Task: estimate the r²SCAN result for Na2W2O7 [Cmc21].
Answer: bulk modulus B0 88 GPa

Task: estimate the r²SCAN result for monoclinic AgMg₂InS₄ (1 1 2̄) [Cm].
Answer: surface energy per unit area 0.5 J/m^2

Task: estimate the r²SCAN+rVV10 result for tetragonal RbHf₆Si₆Sb₄Te₂ [I4/mmm].
Answer: ρ 8.53 g/cm3, atomisation energy per atom 5.20 eV atom⁻¹ and Fermi-level density of states 0.273 per eV per atom

Task: estimate the r²SCAN+U+rVV10 result for monoclinic Co₉Ti₃Si₁₆B₂O₅₀ [Cm].
Answer: ρ 3.13 g/cm3 and energy above the convex hull of competing phases 117 meV per atom

Q: What does r²SCAN+rVV10 give for orthorhombic Mg₆ZnAlSbTe₇ [Pmn2₁]?
A: The energy above the convex hull of competing phases is 13 meV per atom.

Task: estimate the r²SCAN+U result for trigonal K₃NaNi₄Si₄O₁₄ [P312].
Answer: bulk modulus B0 139 GPa

Task: estimate the r²SCAN result for PdAsP [P213].
Answer: magnetic moment 0.0 μB/atom

Task: estimate the r²SCAN result for tetragonal YPd₅Te [P4/mmm].
Answer: volume per atom 18 Å^3/atom

Task: estimate the r²SCAN result for monoclinic KBa₂Mo₂ReO₁₂ [C2/c].
Answer: formation energy -2.5 eV atom⁻¹

Q: What does RPBE against the same mixture relaxed again give for trigonal ZnMnN₂ [P3m1] (compare: mixture)?
A: The RPBE energy relative to the mixture of competing phases is 57 meV per atom.

Q: What does r²SCAN give for hexagonal MgMoN₂ [P6̄m2]?
A: The volume per atom is 10 Å^3/atom.
When MgMoN2 (P63/mmc) is measured, the volume is 9.68 Å³/atom (298 K, diffraction).

Q: What does r²SCAN give for triclinic GdY₇Si₈O₂₈ [P1] (remark: the magnetic order is undecided)?
A: The maximum magnetic moment on an individual atom is 6.85 μB, the magnetic polarization J is 0.14 T and the energy by which FM order is favored over the best competing order is 0.0 meV per magnetic atom.

Q: What does r²SCAN give for tetragonal Ir₂AgP₂Cl [P4mm]?
A: The crystal elongation from the Wulff construction is 1, the percentage of total facet area from the dominant form in the equilibrium morphology is 94 % and the {001} Wulff area fraction is 94 %.

Q: What does r²SCAN+U give for MnTi4GeO12 [Cmmm]?
A: The volume per atom is 10 Å^3/atom.

Q: What does HSE06 give for monoclinic Na₅Mg₁₀In₄GaTe₂₀ [P2₁]?
A: The theoretical bandgap is 2.7 eV.

Q: What does an estimate of Ce³⁺'s light (PBEsol ΔSCF and a learned potential's force constants) give for orthorhombic Ca₂SiSe₄ [Pnma]?
A: The estimated Stokes shift of the Ce³⁺ emission is 0.40 eV and the predicted full width at half maximum of each of the two Ce³⁺ emission sub-bands at 300 K is 245 meV.

Task: estimate the PBEsol result for R8 Sn [R-3].
Answer: magnetic moment 0.0 μB/atom

Task: estimate the r²SCAN result for monoclinic NiPd₃Ge₄ [P2₁/m].
Answer: formation energy -0.4 eV atom⁻¹

Q: What does r²SCAN give for tetragonal MnFe₅Al₂ (1 1 2) [P4̄m2]?
A: The vacuum work function is 4.2 eV.

Task: estimate the r²SCAN result for MgCrZr2N4 [I-4m2].
Answer: bulk modulus B0 216 GPa

Q: What does r²SCAN give for the (110) surface of TiW3 [Immm]?
A: The surface energy per unit area is 3.4 J/m^2.

Task: estimate the r²SCAN+rVV10 result for rhombohedral NaSnP [R3̄m].
Answer: modulus of elasticity in shear 27 GPa and Young's modulus (Y) 66 GPa

Task: estimate the r²SCAN result for triclinic CsSr₃Nb₈O₁₆ [P1̄].
Answer: ρ 5.87 g/cm3, energy above the convex hull of competing phases 2 meV per atom, atomisation energy per atom 6.49 eV atom⁻¹ and Fermi-level density of states 0.08 per eV per atom

Task: estimate the derived from HSE06, and from the study of doping limits (r²SCAN, against HSE06's band edges) result for orthorhombic HfZr₂N₄ [Cmcm].
Answer: energy difference between the n-type and p-type doping limits 1.56 eV